Calculated properties

Ta<sub>3</sub>W<sub>5</sub>Mo<sub>4</sub> (C2/m, #12), (40-1) facet by r2SCAN -> work function φ 4.68 eV
Sc<sub>6</sub>ThHf<sub>7</sub>N<sub>14</sub> (R-3, #148) by r2SCAN -> crystal density 9.67 g/cm3, ΔE vs. competing phases 52 meV per atom, E<sub>coh</sub> per atom 7.08 eV/atom, electronic density of states at the Fermi level N(E<sub>F</sub>) 0.23 per eV per atom
LaMn<sub>2</sub>SiN (Cmcm, #63) by r2SCAN -> magnetization M 0.00 μB/atom
NaTa<sub>4</sub>Ni<sub>20</sub>Cu<sub>4</sub>Te<sub>4</sub> (P4/mmm, #123) by r2SCAN+rVV10 -> crystal density 9.29 g/cm3, ΔE vs. competing phases 18 meV per atom, E<sub>coh</sub> per atom 5.07 eV/atom, electronic density of states at the Fermi level N(E<sub>F</sub>) 0.29 per eV per atom
Pt<sub>4</sub>Zn<sub>11</sub>Al (C2/m, #12) by RPBE -> E<sub>ads</sub>(O) from RPBE -0.42 eV, E<sub>ads</sub>(C) from RPBE 3.62 eV, RPBE adsorption energy of C relative to that of O 4.04 eV
BaHfTi<sub>5</sub>O<sub>3</sub>N<sub>5</sub> (I4/mmm, #139) by r2SCAN -> crystal density 6.47 g/cm3, ΔE vs. competing phases 76 meV per atom, E<sub>coh</sub> per atom 6.72 eV/atom, electronic density of states at the Fermi level N(E<sub>F</sub>) 0.24 per eV per atom
CsNaLiSb (P-3m1, #164) by r2SCAN+rVV10 -> bulk modulus B<sub>0</sub> 14 GPa
Ca<sub>4</sub>TeO<sub>7</sub> (P2<sub>1</sub>, #4) by HSE06 -> magnetization M 0.00 μB/atom
ordered Zr<sub>0.75</sub>Ti<sub>0.25</sub>O<sub>2</sub> (Ia-3, #206) by r2SCAN -> volume 10.9 Å^3/atom
Li2ZnGeS4 (Pmn21) by HSE06 -> theoretical band-gap energy 3.44 eV; vs measured: Li2ZnGeS4 (α, orthorhombic): band gap = 4.07 eV
Mg<sub>3</sub>B<sub>2</sub>N<sub>4</sub> (C222, #21), Li at the Mg position (Li<sub>Mg</sub>) by derived from HSE06, and from the study of a defect (r2SCAN, against HSE06's band edges, with one trapped carrier's self-interaction removed) -> energy separation between the dopant's acceptor level and the closer band edge 1.52 eV
Ti<sub>4</sub>Ta<sub>2</sub>Sn<sub>3</sub>C<sub>4</sub> (P-6m2, #187) by r2SCAN -> volume 14.5 Å^3/atom
Sr<sub>2</sub>Bi<sub>2</sub>O<sub>7</sub> (Imma, #74) by r2SCAN+rVV10 -> magnetization M 0.00 μB/atom
ZnRe<sub>2</sub>N<sub>4</sub> (Pnnm, #58) by r2SCAN -> E<sub>f</sub> -0.18 eV/atom
La<sub>3</sub>Pd<sub>4</sub>Zn<sub>7</sub> (C2/m, #12), (001) facet by r2SCAN (remark: on (001), next to La and Pd) -> energy of dissociatively adsorbed CH<sub>4</sub> with adjacent fragments, using the r²SCAN functional 0.66 eV
IrPd<sub>3</sub>Sb<sub>4</sub> (P-3m1, #164) by r2SCAN -> volume 20.4 Å^3/atom
LiPrCo<sub>26</sub>Ni<sub>14</sub>Al<sub>4</sub>B<sub>12</sub> (R3m, #160) by RPBE (remark: on (0001)) -> potential of zero charge (RPBE) -1.02 V, RPBE electric double-layer capacitance 15.0 μF/cm²
SnGe9 (I-4) by HSE06 -> E<sub>f</sub> 0.02 eV/atom
Bi<sub>2</sub>MnO<sub>4</sub> (P4<sub>2</sub>/mbc, #135) by r2SCANh -> theoretical band-gap energy 1.89 eV
Ba<sub>3</sub>Ag<sub>2</sub>O<sub>2</sub> (Pnma, #62) by r2SCAN+rVV10 -> crystal density 5.12 g/cm3, ΔE vs. competing phases 232 meV per atom, E<sub>coh</sub> per atom 4.17 eV/atom, electronic density of states at the Fermi level N(E<sub>F</sub>) 0.17 per eV per atom
Gd<sub>6</sub>O(CO<sub>3</sub>)<sub>6</sub>(OH)<sub>4</sub> (P3, #143) by PBEsol ΔSCF, scaled to measurement -> est. first 4f-to-5d transition energy of Ce(III) in absorption 3.65 eV
K<sub>2</sub>SrAl<sub>4</sub>Si<sub>4</sub> (I4/mmm, #139) by r2SCAN -> volume 22.9 Å^3/atom
MnCo (P4mm, #99) by r2SCAN -> bulk modulus B<sub>0</sub> 134 GPa
ZnRh<sub>4</sub>O<sub>8</sub> (Imm2, #44), (311) facet by r2SCAN -> γ<sub>surf</sub> 1.25 J m-2